Computed values

crystal & symmetry & case & method & remark & result & observed \\
\hline
Pt$_{2}$InAs (platinum indium arsenide) & Pmn2$_{1}$ & - & PET-OMat-S (machine-learned potential) & - & atomic volume 18.5 Å³ per atom & - \\
cubic perovskite barium stannate & - & Pmmm prior to relaxation & PBE0 & - & computed band gap E$_{g}$ 3.26 eV & band gap 3.1 eV (perovskite) \\
Ga2 S1 Se1 & P6$_{3}$mc & (0001) in-plane biaxial strain of +1.5% & PBE+D3(BJ) & doubtful & mean electronic dielectric constant ε$_{∞}$ 7.276; directionally averaged long-wavelength refractive index 2.697 & unstrained Ga2 S1 Se1 (alloy, P63/mmc): electronic permittivity 6.21 (single-oscillator fit of optical refractive index) \\
intermetallic Re$_{3}$Ru$_{5}$ & Pmm2 & - & GGA-PBEsol & - & unit cell dimension a 2.717 angstrom; unit-cell edge length b 4.307 angstrom; unit cell dimension c 9.422 angstrom; volumetric mass density 16.02 g/cm^3; avg. NN distance r$_{NN}$ 2.659 angstrom & - \\